Computed values

LiSbS (P2_1/m, No. 11) by DFT (LDA) -> computed band gap 0.0 eV
C6H6BIO2 (P-1), at 1.5 GPa by optB88-vdW -> computed band gap 3.1 eV
TaNTe (P4/nmm) by rVV10 -> computed band gap 0.0 eV
antiferrodistortive STO, biaxially strained by +0.75% in the (110) plane by DFT-HSE06 -> computed band gap 3.3 eV; vs measured: unstrained SrTiO3 (perovskite, I4/mcm): band gap 3.22 eV (single crystal, 8 K, photoluminescence)